DFT results

r2SCAN gives Cu3Ru4O12 (P-1) an elastic shear modulus of 49 GPa and a Young's modulus of 130 GPa.
r2SCAN predicts that Nb₃Ni (Pm-3n, no. 223) has an average volume per atom of 16.3 Å³/atom.
PBEsol gives CrH2 (Pnma) an average volume per atom of 5.3 Å³/atom.
r²SCAN+U predicts that AgBaFeIrO₆ (R3, no. 146) has a computed direct band gap of 0.45 eV.
r²SCAN+rVV10 gives Ba₂Cl₆Mg (I4/mmm, no. 139) a net magnetic moment μ of 0.00 Bohr magnetons per atom.
Experiment gives AlKO4Si (P63) a volume of 14.35 Å³/atom (diffraction). r2SCAN gives AlKO₄Si (I-4, no. 82) an average volume per atom of 15.4 Å³/atom.
r2SCAN predicts that HfAuTl (F-43m) has a density ρ of 14.15 g cm⁻³, an energy relative to the most stable decomposition products of 155 meV per atom and an E_coh per atom of 4.19 eV per atom.
r2SCAN predicts that Rh₃Si₂Y (Imma, no. 74) has an elastic shear modulus of 103.2 GPa and a Young's modulus of 262 GPa.
AFQMC on the volume (with the RPA's size correction and r²SCAN's curve) predicts that Ba2SrTeO6 (R-3) has a V0 (AFQMC) of 15.75 Å³/atom and a bulk modulus from auxiliary-field quantum Monte Carlo of 112 GPa.
PBE0 gives cubic perovskite CsF₃Yb (Pm-3m, no. 221) a computed VBM–CBM gap of 2.56 eV.
LDA predicts that Ba₂BiNdO₆ (P2₁/c, no. 14) (compare: mixture) (remark: 4f levels left out) has a V_LDA of 16.00 Å³/atom and an E_form calculated within the LDA of -2.674 eV per atom.
As measured, Cl5Cs3Zn (I4/mcm) has a volume of 34.39 Å³/atom (292 K, diffraction). PBE predicts that Cl₅Cs₃Zn (I4/mcm, no. 140) has an average volume per atom of 36.7 Å³/atom.
Measurements on Hg3O2Cl2 (P21/c) find a volume of 19.60 Å³/atom (diffraction). r²SCAN+D4 predicts that Hg3O2Cl2 (P21/c) has an average volume per atom of 19.6 Å³/atom.
r2SCAN gives Ti2NbAl (I4/mmm) an elastic shear modulus of 42 GPa and a Young's modulus of 115 GPa.
r2SCAN predicts that BiHo₅Pd₂ (I4/mcm, no. 140) has a density ρ of 10.14 g cm⁻³, an energy relative to the most stable decomposition products of 0 meV per atom and a N(EF) of 0.69 per eV per atom.
r²SCAN+rVV10 gives TaNiGa (F-43m) a computed VBM–CBM gap of 0.54 eV.
r²SCAN+rVV10 predicts that Cl₇ISiTa (Pm, no. 6) has a density ρ of 3.29 g cm⁻³ and an E_coh per atom of 3.78 eV per atom.
r2SCAN predicts that KNaO (C2/m, no. 12) has a formation enthalpy of -1.20 eV per atom.
r²SCAN+D4 gives Lu₃Te₄ (C2/m, no. 12) an average volume per atom of 30.6 Å³/atom.
r2SCAN gives BaPdSb (Pnma, no. 62) (ISPIN = 1) a density ρ of 7.45 g cm⁻³, an E_coh per atom of 3.83 eV per atom and a N(EF) of 0.787 per eV per atom.
r²SCAN+U predicts that K₂Mn₂O₉Se₃ (R3m, no. 160) has a formation enthalpy of -1.55 eV per atom.
r2SCAN predicts that CsCu3Si4O12 (C2/m) has an average volume per atom of 12.7 Å³/atom.
r2SCAN gives H₃KMn (P6₃/mmc, no. 194) a largest site-resolved magnetic moment of 2.96 μB, a magnetization of 0.61 T, an abs(P(EF)) of 46 % and a min(E_non-FM) − EFM of 5 meV per magnetic atom.
HSE06 predicts that BaPbTe₂ (R-3m, no. 166) has a computed direct band gap of 2.23 eV.